PBEsol gives hexagonal titanium aluminium carbide 312 (P63/mmc, no. 194) (-0.75% biaxial strain in the (0001) plane) a mean density of states in a window of roughly ±0.4 eV centred on EF of 0.328 states/eV per atom, a strain energy of 1.897 meV per atom and a mean in-plane stress (negative in compression) of -3.217 GPa.

PBEsol gives BaSrPI (R3m) a ρ of 4.384 g/cc, an average nearest-neighbor distance ⟨dNN⟩ of 3.173 Å, an a-axis length of 4.578 Å, a unit cell dimension c of 23.97 Å and a P-site bond length averaged over the 6 nearest neighbours of 3.084 Å.

r2SCAN predicts that CdZn3Se2Te2 (Pm) (+2.4% biaxial strain in the (001) plane) has a strain energy of 8.855 meV per atom and a mean in-plane stress (negative in compression) of 2.192 GPa.

PET-OMat-S (machine-learned potential) predicts that orthorhombic Ta2NbCN2 (Amm2, no. 38) has an average volume per atom of 11.8 Å3/atom.

PBE+D4 gives trigonal NaLiS2 (P3m1, no. 156) (P3m1 order with 75% unlike pairs) (remark: doubtful: it includes the strain energy of another functional's geometry) a ΔEf of -0.97 eV per atom.

PBEsol gives hexagonal magnesium monosulfide (P63mc, no. 186) (+2% biaxial strain in the (0001) plane, other dimensions held) (remark: without LO-TO splitting) a top zone-centre optical mode of 398 cm⁻¹. Measurements on unstrained MgS (Fm-3m) find a highest zone-centre phonon of 240 cm⁻¹ (infrared spectroscopy).

PBE gives a 2D slab of manganese dibromide (on the lattice of FeBr2) a largest local magnetic moment (spin contribution) of 4.385 μB.

PET-MAD-S 1.6 (machine-learned potential) gives wurtzite mercury(II) sulfide a minimum optical phonon frequency ω_min at the Γ point (imaginary modes negative) of 21.98 cm⁻¹.